Within HSEsol, cubic Cu<sub>3</sub>N is found to have a computed E<sub>g</sub>^dir of 1.54 eV. When Cu3N (Pm-3m) is measured, the smallest direct gap is 1.79 eV (direct Tauc gap, N-rich film sputtered in pure N2 at 3.5 Pa, surface oxidised, transmission).
rock-salt PbTe (Fm-3m) was studied in vdW-DF-cx, where its atomic volume equals 33.8 Å3/atom. Experiment gives it a volume of 33.73 Å³/atom (diffraction).
Within RPBE, CrSmO<sub>3</sub> (Pnma) (remark: 4f levels left out) is found to have a computed E<sub>g</sub>^dir of 1.58 eV.
K<sub>3</sub>B<sub>6</sub>O<sub>10</sub>Br (R3m) was studied in LDA, where its computed E<sub>g</sub>^dir equals 5.15 eV.
Within HSEsol, filled skutterudite Fe<sub>4</sub>CeP<sub>12</sub> (Im-3) is found to have a bulk modulus B<sub>0</sub> of 177 GPa. Experiment gives Fe4CeP12 (Im-3) a bulk modulus of 162 GPa (filled skutterudite, high-pressure X-ray diffraction).
Ta<sub>2</sub>K<sub>3</sub>AsS<sub>11</sub> (Cc) was studied in r²SCAN0, where its a-axis lattice constant equals 14.374 Å, its length of lattice vector b equals 12.708 Å, its c equals 9.612 Å and its β equals 99.74 °.
AgTlTe<sub>2</sub> (I-4m2) was studied in r²SCAN0, where its a-axis lattice constant equals 3.524 Å and its c equals 18.925 Å. In the lab, AgTlTe2 (I-4m2) shows a = 3.92, c = 15.22 Å (298 K).
C14 Mn<sub>2</sub>Hf (P6<sub>3</sub>/mmc) was studied in PBE0, where its atomic volume equals 18.2 Å3/atom. When Mn2Hf (P63/mmc) is measured, the volume is 14.79 Å³/atom (diffraction).
Al<sub>3</sub>U (Pm-3m) was studied in HSE06+D3, where its atomic volume equals 18.7 Å3/atom. When it is measured, the volume is 19.23 Å³/atom (diffraction).
Within rev-vdW-DF2, perovskite SnCaO<sub>3</sub> is found to have an atomic volume of 12.5 Å3/atom. As measured, it has a volume of 12.42 Å³/atom (diffraction).
corundum-type Ta<sub>2</sub>Mg<sub>4</sub>O<sub>9</sub> was studied in r²SCAN, where its a-axis lattice constant equals 5.149 Å and its c equals 14.016 Å. In the lab, Ta2Mg4O9 (P-3c1) shows a = 5.163, c = 14.035 Å (single crystal, single-crystal X-ray diffraction).
Within LDA, KTP-type KTiO<sub>5</sub>As is found to have a static ε<sub>r</sub> of 20.2. As measured, it has a static permittivity of 18.